{"compound": "Mo4AlS8", "space_group": "F-43m", "method": "HSEsol", "largest local magnetic moment (spin contribution) [Bohr magnetons]": 0.235}
{"compound": "LaIn3", "space_group": "Pm-3m", "method": "DFT (PBEsol)", "volume [Å³/atom]": 26.2}
{"compound": "cubic STO", "system": "at 8 GPa", "method": "r2SCAN meta-GGA", "remark": "without LO-TO splitting", "highest phonon wavenumber at q = 0 (without LO–TO splitting) [cm⁻¹]": 592, "lab value": "SrTiO3 (cubic perovskite, Pm-3m) at ambient pressure: highest zone-centre phonon 544 cm⁻¹ (single crystal, 300 K, infrared ellipsometry)"}
{"compound": "LuYOsMg", "space_group": "F-43m", "method": "PET-MAD-S 1.6 (machine-learned potential)", "enthalpy of formation [eV/atom]": -0.22}
{"compound": "Ga4TeSSe2", "system": "two-dimensional crystal", "method": "DFT (PBEsol)", "remark": "doubtful", "IP [eV]": 5.53}
{"compound": "Na2Ba6BiSbO12", "space_group": "R-3", "method": "PBE0@PBE", "theoretical lowest direct band-gap energy E_dir [eV]": 4.782}
{"compound": "FePd2PtNi4", "space_group": "P4mm", "method": "DFT (PBEsol)", "density of states within about 0.2 eV of the Fermi energy [states/eV per atom]": 1.243, "spin polarization near the Fermi level [%]": -59.83, "largest local magnetic moment (spin contribution) [Bohr magnetons]": 2.970}
{"compound": "HgCdSTe", "space_group": "R3m", "method": "Stillinger-Weber (force field)", "remark": "without LO-TO splitting", "highest phonon wavenumber at q = 0 (without LO–TO splitting) [cm⁻¹]": 328}
{"compound": "Zn8S3Se5", "space_group": "R3m", "method": "r2SCAN meta-GGA", "volume [Å³/atom]": 21.5}
{"compound": "NbW2MoS8", "space_group": "P3m1", "system": "(0001) plane strained biaxially by -3%, remaining dimensions unchanged", "method": "PBE+D3(BJ)", "density of states within about 0.4 eV of the Fermi energy [states/eV per atom]": 0.194, "ΔE vs. the undeformed cell [meV/atom]": 30.88, "mean biaxial stress (tension positive) [GPa]": -9.680}
{"compound": "LiCaMg2", "space_group": "P4/mmm", "method": "DFT (PBE)", "remark": "doubtful", "density of states within about 0.2 eV of the Fermi energy [states/eV per atom]": 0.561}
{"compound": "SnMgS2", "space_group": "P4mm", "system": "at 2 GPa", "method": "DFT (PBE)", "theoretical VBM–CBM gap [eV]": 0.21}